* KPbVBr6 [P-31c]: r²SCAN+U+rVV10 average QTAIM atomic volume of K 21.9 Å^3, average QTAIM atomic volume of Pb 25.7 Å^3, average QTAIM atomic volume of V 10.4 Å^3, average QTAIM atomic volume of Br 39.8 Å^3
* Ni4Sb3Te5 [R3]: r2SCAN E_form -0.18 eV atom⁻¹
* Sr15Pd5O24 [R32]: r2SCAN average QTAIM atomic volume of Sr 16.4 Å^3, average QTAIM atomic volume of Pd 12.1 Å^3, average QTAIM atomic volume of O 13.9 Å^3
* GdB4 [P4/mbm]: r2SCAN d ln M/d ln V 0.03, bulk modulus 181 GPa [experimental value: bulk modulus = 177.2 GPa (powder, 295 K, diamond-cell XRD to 10 GPa)]
* YCuZnGe2 [I-4m2]: r2SCAN mass density 6.89 g/cm³
* Mg5AuIn [P4/mmm]: r2SCAN real part of the dielectric function at 633 nm -19, absorptive part ε2 of the complex permittivity for 633 nm light 28
* LaMgAl11O19 (lanthanum magnesium hexaaluminate) [P63mc]: r2SCAN rigidity modulus 120 GPa, E 301 GPa, Poisson's ratio ν 0.26, mass density 4.25 g/cm³, bulk modulus 203 GPa, universal anisotropy 0.09 [experimental value: LaMgAl11O19 (hexagonal, P63/mmc): density = 4.18 g/cm³ (single crystal); LaMgAl11O19 (magnetoplumbite, P63/mmc): Young's modulus = 304 GPa]
* InCmCl6 [C2]: HSE06 computed band gap Eg 4.64 eV
* K3AuTe [Cmcm]: r²SCAN+rVV10 avg. Bader charge (K) 0.77 e, avg. Bader charge (Au) -0.86 e, avg. Bader charge (Te) -1.46 e
* BaTi2F10 [C2/c]: r2SCAN 44 component of the elastic stiffness tensor in Voigt notation 20.8 GPa, 55 component of the elastic stiffness tensor in Voigt notation 50.8 GPa, 66 component of the elastic stiffness tensor in Voigt notation 23.5 GPa, 15 component of the elastic stiffness tensor in Voigt notation -4.6 GPa, 25 component of the elastic stiffness tensor in Voigt notation -11.1 GPa, 35 component of the elastic stiffness tensor in Voigt notation -7.2 GPa
* FeGe2O4 [Imma]: HSE06 computed Eg^dir 2.15 eV
* K5CoPoO2 [P4/mmm]: r²SCAN+rVV10 average QTAIM atomic volume of K 23.3 Å^3, average QTAIM atomic volume of Co 34.0 Å^3, average QTAIM atomic volume of Po 66.5 Å^3, average QTAIM atomic volume of O 18.1 Å^3
* BiSnSbO6 [P-31c]: r2SCAN 11 component of the elastic stiffness tensor in Voigt notation 279 GPa, 12 component of the elastic stiffness tensor in Voigt notation 133 GPa, 13 component of the elastic stiffness tensor in Voigt notation 98.4 GPa, 33 component of the elastic stiffness tensor in Voigt notation 161 GPa, 44 component of the elastic stiffness tensor in Voigt notation 73.1 GPa, 15 component of the elastic stiffness tensor in Voigt notation 19.9 GPa
* ZrZn2 [P6/mmm]: r2SCAN mean ε2 over 800–2500 nm (interband only, no Drude term) 19
* C7H6BrNO [P212121]: HSE06 computed Eg^dir 4.01 eV, computed SOC-corrected band gap 3.84 eV
* LaMnAgGe2 [I-4m2]: r2SCAN rigidity modulus 51.1 GPa, E 128 GPa, Poisson's ratio ν 0.25, mass density 7.27 g/cm³, bulk modulus 85.4 GPa, universal anisotropy 0.17
* C12H8Cl2FeO4S8 [P-1]: r²SCAN+rVV10 principal EFG component Vzz at the Fe site 0.70 ×10²¹ V/m², EFG asymmetry (Fe) 0.84
* Pd6AlSb [P4/mmm]: r2SCAN cell volume per atom 15.3 A^3/atom
* Rb4Cu2BiAs [Amm2]: r²SCAN+rVV10 principal EFG component Vzz at the Cu site -8.04 ×10²¹ V/m², EFG asymmetry (Cu) 0.09, magnitude of the Cu quadrupole coupling constant 42.7 MHz, highest ν_NQR(Cu) 21.4 MHz, principal EFG component Vzz at the Bi site -6.88 ×10²¹ V/m², EFG asymmetry (Bi) 0.73
* ZnInGa3 [I4mm]: r2SCAN width of the energy range where the principal components of Re ε differ in sign 0.00 eV, mean ε2 over 800–2500 nm (interband only, no Drude term) 64
* MgZrAu2Ga2 [P-6m2]: r2SCAN N(EF) 0.25 per eV per atom
* K2USnTe4 [P2/m]: r²SCAN+rVV10 electron effective mass for density of states calculations 6.7 mₑ, electron effective density of states (Nc) at 300 K 4.3e+20 cm⁻³, E(next same-spin CB) − E(lowest CB) 0.22 eV, effective mass of a hole (m*h) 1.1 mₑ, valence band DOS mass 3.5 mₑ, 300 K effective density of valence-band states NV 1.6e+20 cm⁻³
* C12H44Cl6N6O4 [P-1]: r²SCAN+rVV10 energy above the convex hull 110 meV per atom, atomization energy per atom 3.85 eV atom⁻¹, mass density 1.43 g/cm³
* Cs2NaRhI6 [Fm-3m]: r²SCAN+rVV10 avg. Bader charge (Cs) 0.83 e, avg. Bader charge (Na) 0.87 e, avg. Bader charge (Rh) 0.39 e, avg. Bader charge (I) -0.49 e